DFT results

With BEEF-vdW, we obtain for GaBPAs in #160 (+2.4% biaxial strain in the (0001) plane, other dimensions held) a calculated band gap E<sub>g</sub> of 0.8 eV.
Calculations on Ga4NAs3 in P3m1 (on the lattice of Ga4NP3) with TASK yield a calculated band gap E<sub>g</sub> of 0.0 eV.
Calculations on tritungsten carbide in #62 with optB88-vdW yield a calculated band gap E<sub>g</sub> of 0.0 eV.
With evGW0@r²SCAN, we obtain for Sc3GaAl4N8 in Cm (+2% biaxial strain in the (010) plane) a calculated band gap E<sub>g</sub> of 4.4 eV.
Calculations on MgPd<sub>3</sub>Cu<sub>2</sub> in #164 (+1.5% biaxial strain in the (10-10) plane) with DFT (r2SCAN) yield a calculated band gap E<sub>g</sub> of 0.0 eV.
Calculations on CdZnSiO<sub>4</sub> in #10 with hybrid DFT (HSE06) yield a calculated band gap E<sub>g</sub> of 3.2 eV.
Calculations on AuAgCl6 in P312 (+2.25% biaxial strain in the (0001) plane, other dimensions held) with hybrid DFT (HSE06) yield a calculated band gap E<sub>g</sub> of 1.3 eV.
Calculations on HfGeO4 in I-4m2 (on the lattice of TiGeO4) with DFT (r2SCAN) yield a calculated band gap E<sub>g</sub> of 4.6 eV.
With DFT (PBEsol), we obtain for Rb<sub>2</sub>Sc<sub>2</sub>Sb<sub>2</sub>S in #139 a calculated band gap E<sub>g</sub> of 0.0 eV.
Calculations on KFeAlH<sub>6</sub> in #149 (on the lattice of KOsAlH6) with DFT (PBEsol) yield a calculated band gap E<sub>g</sub> of 1.2 eV.
With hybrid DFT (HSE06), we obtain for Ta<sub>5</sub>Cu in #12 a calculated band gap E<sub>g</sub> of 0.0 eV.
Calculations on chalcopyrite CuGaS2 in I-42d (-3.6% biaxial strain in the (110) plane, other dimensions held) with DFT-LDA yield a calculated band gap E<sub>g</sub> of 1.5 eV. In the lab, unstrained CuGaS2 (I-42d) shows a band gap of 2.47 eV (295 K, E0(A) transition).